Calculated properties

Task: estimate the DFT (r2SCAN) result for NaPO3 (sodium metaphosphate) [I4_1/a, no. 88].
Answer: ρ 2.67 g/cc, energy relative to competing phases -67 meV per atom and cohesion energy 5.00 eV/atom
When NaPO3 (phase not stated) is measured, the density is 2.484 g/cm³ (sodium hexametaphosphate, Graham's salt).

Task: estimate the r²SCAN+rVV10 result for Al2Pt2Cs [R-3m, no. 166].
Answer: cell volume per atom 25.5 Å3/atom

Task: estimate the DFT (r2SCAN) result for LiTeOF5 [P-1].
Answer: ρ 3.55 g/cc, energy relative to competing phases 22 meV per atom and cohesion energy 3.59 eV/atom

Q: What does r²SCAN+rVV10 give for NaHf8Cu4Si8As4Te2Se2Cl [I4/mmm]?
A: The G-modulus is 49 GPa and the tensile modulus is 121 GPa.

Q: What does r²SCAN+U give for LiAlCr2V2O8 [C2221]?
A: The maximum local magnetic moment is 2.36 μ_B, the J_s is 0.17 T and the energy change from FM to the most stable non-FM ordering is -59 meV per magnetic atom.

Task: estimate the HSE06+D3 result for Li4NaCs2SbTe2 [P4/nmm, no. 129].
Answer: calculated lowest direct bandgap 1.74 eV, bandgap calculated with spin–orbit coupling (SOC) 1.53 eV, ρ 4.41 g/cc and energy relative to competing phases 16 meV per atom

Task: estimate the DFT (r2SCAN) result for GaAsO4 [P-421m].
Answer: bulk modulus B_0 224 GPa

Q: What does RPBE give for the (010) surface of Mn5Fe [Cmmm]?
A: The adsorption energy of atomic oxygen at the GGA-RPBE level is -1.25 eV, the adsorption energy of atomic carbon at the GGA-RPBE level is 1.03 eV and the RPBE adsorption energy difference E_ads(C) − E_ads(O) is 2.28 eV.

Task: estimate the DFT (r2SCAN) result for interstitial N in Y10AlGe5 [Amm2].
Answer: N binding energy (one added atom) 3.51 eV, change in cell volume induced by one extra nitrogen atom -6.1 Å^3 and change in total magnetic moment of the cell on adding one N atom 0.00 μ_B

Q: What does DFT (r2SCAN) give for InTiSbO6 [P312]?
A: The calculated lowest direct bandgap is 3.06 eV.

Task: estimate the r²SCAN+rVV10 result for NbNiF8 [P-1, no. 2] (remark: the magnetic order is undecided).
Answer: magnetization M 0.10 μB per atom

Task: estimate the r²SCAN+rVV10 result for PdNbSi [Pnma, no. 62].
Answer: bulk modulus B_0 214 GPa

Q: What does DFT (r2SCAN) give for In2Nb7C6 [R-3m, no. 166]?
A: The magnetization M is 0.00 μB per atom.

Q: What does DFT (r2SCAN) give for θ-copper dialuminide?
A: The cell volume per atom is 14.4 Å3/atom.
When CuAl2 (I4/mcm) is measured, the volume is 14.96 Å³/atom (diffraction).

Task: estimate the HSE06+D3 result for YBi3O6 [R3m].
Answer: cell volume per atom 16.6 Å3/atom

Task: estimate the DFT (r2SCAN) result for V2Ac2LaN6 [C2/m, no. 12].
Answer: cell volume per atom 14.7 Å3/atom

Task: estimate the DFT (r2SCAN) result for PbZrO3 (lead(II) zirconate) [P2_1/c, no. 14].
Answer: ΔH_f -2.70 eV/atom

Q: What does r²SCAN+U give for Co8UO32S7 [Cmm2, no. 35]?
A: The bulk modulus B_0 is 77 GPa.

Task: estimate the hybrid DFT (HSE06) result for Mg32TeSe25S6 [P-6m2, no. 187].
Answer: calculated band gap 3.28 eV

Task: estimate the hybrid DFT (HSE06) result for WZn3N4 [P-43m, no. 215].
Answer: ΔH_f -0.26 eV/atom

Q: What does DFT (r2SCAN) give for the (110) surface of Sr2MgTeO6 [C2/m]?
A: The surface formation energy is 1.41 J m⁻².

Q: What does hybrid DFT (HSE06) give for IrYO3 [Pnma, no. 62]?
A: The cell volume per atom is 11.4 Å3/atom.

Task: estimate the DFT (r2SCAN) result for the (102) surface of Mn4Po3Se [I-42m, no. 121] (without spin polarization).
Answer: surface formation energy 0.34 J m⁻²

Task: estimate the r²SCAN+D4 result for Y2Cu2O3HSeS [R3m, no. 160].
Answer: magnetization M 0.00 μB per atom

Task: estimate the DFT (r2SCAN) result for Pd24Cu7TlS14 [Cm, no. 8] (remark: with spin-orbit coupling).
Answer: energy relative to competing phases 42 meV per atom

Task: estimate the DFT (r2SCAN) result for TiFe2BiLa2Ca2KO12 [P-1, no. 2].
Answer: ρ 5.56 g/cc and cohesion energy 5.73 eV/atom

Q: What does DFT (r2SCAN) give for AuPdTi6 [F4_132, no. 210] (remark: the magnetic order is undecided)?
A: The maximum local magnetic moment is 0.30 μ_B, the J_s is 0.00 T, the magnitude of the spin polarisation P at the Fermi energy is 0.00 % and the energy change from FM to the most stable non-FM ordering is -4 meV per magnetic atom.

Task: estimate the r²SCAN+rVV10 result for Cr2BaRb2O8 [R-3m, no. 166].
Answer: ΔH_f -2.41 eV/atom

Task: estimate the r²SCAN+U, with faces that a learned potential relaxed and DFT didn't result for Cu3VO4 (copper(I) orthovanadate) [I-42m, no. 121].
Answer: E_form of a 5 nm particle from MLFF-relaxed slabs not re-relaxed in DFT -1.290 eV/atom

Q: What does DFT (r2SCAN) give for Pt5Pd [P-3m1, no. 164]?
A: The cell volume per atom is 15.3 Å3/atom.

Q: What does r²SCAN+rVV10 give for SnW10Ta5CsSb2 [C2/m, no. 12]?
A: The weighted surface energy of the Wulff shape is 0.53 J m⁻², the relative area of the most exposed facet family in the Wulff construction is 86 %, the flatness of the Wulff construction is 10.43, the elongation of the equilibrium crystal shape is 1.12 and the sphericity Ψ of the equilibrium particle shape is 0.41.

Task: estimate the r²SCAN+rVV10 result for the (0001) surface of AcThO2N [P-3m1].
Answer: surface formation energy 0.92 J m⁻²